Calculated properties

At the PBEsol level, α-AlAsO4 (+3% biaxial strain parallel to (0001)) shows a mean atomic volume of 14.6 Å³ per atom. When unstrained AlAsO4 (P3121) is measured, the volume is 13.66 Å³/atom (diffraction). At the PBE level, TaGeSi (P3212, #153) (-1% biaxial strain parallel to (11-20)) shows a mean atomic volume of 15.3 Å³ per atom. At the PBE+D3(BJ) level, TaNbO2S2 (Cm) (+2.4% biaxial strain in the (100) plane) shows an a-axis lattice constant of 11.21 Å, a b of 3.242 Å, a unit-cell edge length c of 5.423 Å, a D_calc of 6.235 g/cc, a mean distance to the closest neighbouring atom of 2.206 Å and a shortest Ta–neighbor distance in the first coordination shell of 2.047 Å. According to PBE, CdPbSe2 (Cm, #8) has a calculated smallest direct gap of 1.228 eV. At the PBEsol level, alpha-AlLiO2 (+1.5% biaxial strain parallel to (0001)) shows an a-axis lattice constant of 2.845 Å, a unit-cell edge length c of 14.13 Å, a D_calc of 3.314 g/cc, a mean distance to the closest neighbouring atom of 1.978 Å, a shortest O–neighbor distance in the first coordination shell of 1.931 Å and a distance from O to its farthest first-shell neighbor of 2.121 Å. In the lab, unstrained AlLiO2 (α, NaHF2 type, R-3m) shows a = 2.801, c = 14.214 Å. In the lab, unstrained AlLiO2 (α, R-3m) shows a density of 3.401 g/cm³. According to PET-OMat-S (machine-learned potential), GaInSb2 (P3m1, #156) has an enthalpy of formation of -0.10 eV per atom. At the r2SCAN level, TiTaSi2 (P4/mmm) shows an incompressibility of 144 GPa. At the LDA level, MgGeN2 (R3m, #160) shows an enthalpy of formation of -0.66 eV per atom. At the BLYP level, W3NbSi4 (Pmm2, #25) (remark: doubtful: it includes the strain energy of another functional's geometry) shows an enthalpy of formation of 0.11 eV per atom. At the PBEsol level, GaScP2O8 (P-4, #81) (-2% biaxial strain parallel to (001)) shows a mean atomic volume of 16.7 Å³ per atom. According to mBJ, Mg6TeSO12 (R-3) has an electron band mass of 0.65 m0. At the AM05 level, GeTiCSn (P3m1, #156) shows a mean atomic volume of 18.3 Å³ per atom. At the r2SCAN level, AlMn3Ni4 (Im-3m, #229) shows an enthalpy of formation of -0.38 eV per atom. According to SCAN, SnGeSi2O8 (Pmmm, #47) has a reciprocal of the direction-averaged inverse hole effective mass of 1.438 m0. At the MACE-MPA-0 (machine-learned potential) level, Zr2CaBaO6 (Cmcm, #63) shows a min. optical phonon freq. at Γ (imag. as negative) of 55.94 cm⁻¹. At the PBE level, Al2In3BN6 (P31m, #157) (+1% uniaxial deformation along [0001]) shows a strain energy Es of 1.178 meV atom⁻¹ and an applied uniaxial stress (σ > 0 for tension) of 3.188 GPa. At the PBEsol level, VZr4C5 (R-3m, #166) (+0.75% biaxial strain parallel to (0001)) shows a strain component in the direction normal to (0001) of -0.459 %. At the PET-OMat-S (machine-learned potential) level, CeBaNaAsO6 (F-43m, #216) (-1.5% biaxial strain parallel to (001)) shows a strain energy Es of 5.785 meV atom⁻¹ and a mean biaxial stress (tension positive) of -4.584 GPa. At the LDA level, LiFeS2 (P-3m1) (+3.6% shear strain between [0001] and [1-100]) shows a net spin moment of 0.24 Bohr magnetons per atom. At the PBE level, BC2N (Pmm2) (-2.25% biaxial strain in the (100) plane, other dimensions held) shows a mean distance to the closest neighbouring atom of 1.534 Å, a shortest C–neighbor distance in the first coordination shell of 1.519 Å and a distance from C to its farthest first-shell neighbor of 1.557 Å. According to PBEsol, rock-salt KCl has a calculated smallest direct gap of 5.226 eV. Measurements on it find a band gap of 8.69 eV. At the PBEsol level, trigonal Mg3Sb2 shows an enthalpy of formation of -0.38 eV per atom. Measurements on it find a formation enthalpy of -300.1 kJ/mol. At the EAM (force field) level, Cu3Pt2CoFe2 (Pmm2, #25) shows a mean atomic volume of 12.0 Å³ per atom. According to PET-OMAD-S (machine-learned potential), Al2ScYN4 (Pmm2, #25) has a min. optical phonon freq. at Γ (imag. as negative) of -169.0 cm⁻¹. According to PBEsol, ZrAl2PbO6 (P4/mmm, #123) has a mean atomic volume of 10.1 Å³ per atom. According to r2SCAN, Ni2Co2SiGe3 (Pm, #6) (-1% uniaxial deformation along [010]) has an electronic DOS in a window of about ±0.2 eV centered on the Fermi energy of 0.350 states/eV per atom. According to PET-OMat-S (machine-learned potential), Sn3Ru4Si (R3, #146) has an enthalpy of formation of -0.09 eV per atom. At the optB88-vdW level, NbCrS2Se2 (P3m1, #156) shows a mean atomic volume of 19.8 Å³ per atom. At the PET-OMat-S (machine-learned potential) level, AlInPSb (P3m1, #156) shows an enthalpy of formation of -0.15 eV per atom. According to PBEsol, GeSi7 (Pm) has a Voigt–Reuss–Hill shear modulus of 59.47 GPa, a Young's modulus (Voigt–Reuss–Hill average) of 146.4 GPa, a Poisson's ratio from the Hill-averaged bulk and shear moduli of 0.231, a Vickers hardness predicted by an empirical model of 8.979 GPa and a speed of sound (longitudinal, polycrystalline) of 7.862 km s⁻¹. At the r2SCAN level, GaAl2N3 (Cm) (Cm order with 39% unlike pairs) shows a mean atomic volume of 10.7 Å³ per atom. At the LDA level, Pb4SSe3 (P4/mmm, #123) shows a mean atomic volume of 26.7 Å³ per atom.